Calculated properties

DFT-PBEsol gives phosphorus replacing sulfur (3-fold site) in rhombohedral LaCr6S8 (space group R-3, No. 148) (1 out of 16) a ΔE_sub of 1.7 eV. r²SCAN+SOC gives hexagonal BaSi2 (barium disilicide) (space group P6/mmm, No. 191) a cell volume per atom of 25 A^3/atom. Experimentally, it has a volume of 26.87 Å³/atom (diffraction). r²SCAN+D3(BJ) gives triclinic Bi2CN17 (space group P1, No. 1) (intermediate pair configuration) (remark: doubtful: the reference from which the result counts may be unsound) a pair interaction energy E_int (negative values indicate attraction) of -0.825 eV. HISS predicts that a neutral Zr vacancy (site 1 of 3) in Hf3Zr3C2N4 (space group P3m1) (36-atom cell) has an electronic density of states near the Fermi level (within about 0.4 eV) of 0.201 states/eV per atom.